Computed values

Compound & Space group & System & observed & Theory & Volume [Å³ per atom] \\
\hline
InHCl & No. 139 & at p = 6 GPa & - & HISS & 18.9 \\
Ga$_2$SrSe$_2$Te$_2$ & No. 66 & - & - & PBEsol & 29.3 \\
CrIrO$_4$ & No. 65 & - & - & PBEsol & 9.9 \\
wurtzite zinc selenide & No. 186 & biaxially strained by -1.5% in the (10$\bar{1}$0) plane & unstrained ZnSe (P63mc): volume 22.39 Å³/atom (diffraction) & PET-OMAD-S (machine-learned potential) & 22.0 \\
VW$_3$C$_4$ & No. 187 & - & - & PBEsol & 10.0 \\
Al$_3$Cu$_3$NbTa & No. 99 & biaxially strained by +3% in the (001) plane & - & mBEEF & 14.8 \\
cupric oxide & No. 131 & biaxially strained by +1.5% in the (100) plane & unstrained CuO (C2/c): volume 10.13 Å³/atom (diffraction) & PET-MAD-S 1.6 (machine-learned potential) & 10.9 \\
AlFeMnW & No. 216 & biaxially strained by +1% in the (001) plane & - & r2SCAN & 12.5 \\
NbYSe$_4$ & No. 15 & biaxially strained by +2% in the (010) plane & - & r2SCAN & 25.5 \\
AlBiO$_3$ & No. 99 & at p = 20 GPa & - & PBEsol & 9.9 \\
Cr$_2$SrF$_6$ & No. 162 & - & - & r²SCAN+rVV10 & 14.7 \\
Cd$_5$MgS$_2$Te$_4$ & No. 156 & at p = 6 GPa & - & LDA & 26.6 \\
zirconium nitride & No. 189 & - & ZrN (Fm-3m): volume 11.99 Å³/atom (diffraction) & OFR2 & 13.0 \\
Sn$_2$CdPbSe$_4$ & No. 10 & under uniaxial strain of -1.5% in the [100] direction & - & r2SCAN & 26.6 \\
calcium stannate & No. 148 & - & volume 13.29 Å³/atom (diffraction) & HSE06 & 13.4 \\
Au$_2$Ca$_2$AsSb & No. 156 & - & - & r2SCAN & 23.9 \\
Cu3Au-type Ir$_3$Ta & - & at p = 2 GPa & Ir3Ta (Pm-3m) at ambient pressure: volume 14.70 Å³/atom (diffraction) & HSE12 & 14.5 \\
Cs2HgClBr3 & Immm & +1% biaxial strain in the (100) plane & - & r2SCAN & 39.4 \\
1T-TaTe2 & P-3m1 & - & TaTe2 (C2/m): volume 26.32 Å³/atom (diffraction) & rVV10 & 28.4 \\
CsCl-type RhIn & Pm-3m & +0.8% biaxial strain in the (110) plane & unstrained RhIn (Pm-3m): volume 16.32 Å³/atom (diffraction) & HISS & 16.3 \\
Al$_3$GaP$_3$N & No. 38 & - & - & BEEF-vdW & 18.3 \\
rhombohedral lanthanum aluminate & No. 167 & biaxially strained by +0.8% in the (10$\bar{1}$0) plane & unstrained LaAlO3 (R-3c): volume 11.05 Å³/atom (diffraction) & PBEsol & 10.9 \\
RhNb$_2$Ta$_3$ & No. 123 & - & - & r2SCAN & 17.3 \\
Ca5As8 & C2/m & - & - & PET-OMAD-S+D3(BJ) (machine-learned potential) & 23.4 \\